* TiTaGe [Pmmn, orthorhombic]: DFT (r2SCAN) volume 17.0 Å³ per atom
* LaHfNbO₆ [P3̄1c, trigonal], +0.5% equibiaxial strain in (0001): SevenNet-l3i5+D3(BJ) (machine-learned potential) volume 14.4 Å³ per atom
* Ca₄N₂HCl [R3̄m, rhombohedral]: DFT-PBEsol volume 17.0 Å³ per atom
* Ga₃In₂S₂ [R3̄m, rhombohedral]: DFT-PBEsol volume 20.0 Å³ per atom
* BaSr3Bi2O [Immm]: DFT (r2SCAN) volume 33.5 Å³ per atom
* WIr₂ [Cmcm, orthorhombic]: SevenNet-0 (machine-learned potential) volume 14.9 Å³ per atom
* SiGe₉ [I4̄m2, tetragonal]: GFN1-xTB (tight binding) volume 24.1 Å³ per atom
* 27R-SiC [R3m], +1.6% biaxial strain in the (0001) plane: DFT (r2SCAN) volume 10.6 Å³ per atom; vs lab value: unstrained SiC (27-layer polytype, R3m): volume = 10.34 Å³/atom (diffraction)
* CdN₆ [C2, monoclinic], +1.2% uniaxial strain parallel to [100]: DFT (r2SCAN) volume 14.4 Å³ per atom
* CuSnBi [F-43m], at 1.5 GPa: PET-OMAD-S (machine-learned potential) volume 23.2 Å³ per atom
* Sc₂TeS [P6₃/mmc, hexagonal]: BEEF-vdW volume 21.3 Å³ per atom
* Pb₄STe₃ [C2/m, monoclinic]: hybrid DFT (HSE06) volume 32.4 Å³ per atom
* Ca₂SnTe₃ [P3̄m1, trigonal]: optB88-vdW volume 33.1 Å³ per atom
* zincblende magnesium selenide, -1.5% equibiaxial strain in (110): PET-MAD-S 1.6 (machine-learned potential) volume 25.9 Å³ per atom
* stannite-type copper zinc tin sulphide: AM05 volume 19.9 Å³ per atom; vs lab value: Cu2ZnSnS4 (I-4): volume = 20.02 Å³/atom (293 K, diffraction)
* A15 Mo3Si [Pm-3n]: DFT (r2SCAN) volume 14.6 Å³ per atom; vs lab value: volume = 14.58 Å³/atom (diffraction)